Sr3BaCl8 (Pm-3m) by r2SCAN -> volume 29.6 Å3/atom
Ni2VSi2 (P4/mbm) by r2SCAN -> volume 11.5 Å3/atom
SnPt2Ca (P4/mmm) by r²SCAN+SOC -> volume 19.0 Å3/atom
Sn7C (P-43m) by GFN1-xTB (tight binding) -> volume 28.1 Å3/atom
Ga3PtY2 (Cm) by r2SCAN -> volume 19.8 Å3/atom
CdMgO2 (R-3m), ε_biax = +0.8% in the (0001) plane by PET-OMAD-S (machine-learned potential) -> volume 11.3 Å3/atom
AuPdAgMg (Pmmm) by rMS-RPBEl -> volume 16.3 Å3/atom
Sn2Ag4S2Te3Se (P1) by PET-OMat-S (machine-learned potential) -> volume 30.0 Å3/atom
SrBiPO6 (P312) by MACE-MPA-0 (machine-learned potential) -> volume 13.9 Å3/atom
Ru2NbTa3 (Amm2) by HSE06 -> volume 16.4 Å3/atom
CoCu3 (C2/m) by EAM (force field) -> volume 11.7 Å3/atom
Li2SiS3 (Cmc21), P = 4 GPa by LDA -> volume 17.2 Å3/atom
LuAlTa2O8 (Cmmm) by r2SCAN -> volume 11.6 Å3/atom
Ca3MgSr2Ba6 (Imm2), +1.5% strain applied along the [100] axis by r²SCAN+SOC -> volume 53.0 Å3/atom
Al2Tl2OSe3 (P3m1) by MACE-MPA-0 (machine-learned potential) -> volume 21.3 Å3/atom
Ag2NaKC4N4 (P2/m), P = 4 GPa by AM05 -> volume 16.1 Å3/atom
hcp Pb (P63/mmc), relaxed from hcp by MEAM (force field) -> volume 30.3 Å3/atom; vs expt.: volume = 29.31 Å³/atom (diffraction)
MgCa2PAs (Cmc21), ε_biax = +1.6% in the (010) plane by r2SCAN -> volume 25.0 Å3/atom
Ga2IrRu (Fm-3m) by LDA -> volume 13.2 Å3/atom
Pt9AlGa2 (P-3m1) by PBEsol -> volume 14.7 Å3/atom
Co2Ca2BSi (Immm), ε_biax = -2% in the (100) plane by r2SCAN -> volume 17.3 Å3/atom
CsRb2SbF6 (R3) by SevenNet-0 (machine-learned potential) -> volume 22.9 Å3/atom
Sn2GaLiO6 (R3) by PBEsol -> volume 10.9 Å3/atom
Heusler MgInPd2 by r2SCAN -> volume 16.6 Å3/atom
Mn4GaAl (Cmmm), -3.6% biaxial strain in the (001) plane by PBEsol -> volume 10.7 Å3/atom
Zr3N4 (R-3m), ε_biax = +1.6% in the (0001) plane by LDA -> volume 12.1 Å3/atom; vs expt.: unstrained Zr3N4 (I-43d): volume = 10.94 Å³/atom (diffraction)
Zr2GaS4 (P2/m) by HSE06 -> volume 24.2 Å3/atom
GaMg2Si (Amm2) by TM (remark: doubtful: the cell isn't fully relaxed) -> volume 18.7 Å3/atom
AlZnAu2Mg (P3m1) by r2SCAN -> volume 18.0 Å3/atom
InCu4Sc (F-43m), +0.8% strain applied along the [001] axis by r2SCAN -> volume 14.4 Å3/atom
AlGa4BN6 (R3), P = 8 GPa by PBEsol -> volume 9.8 Å3/atom
TlHCl2 (R-3m) by r2SCAN -> volume 32.8 Å3/atom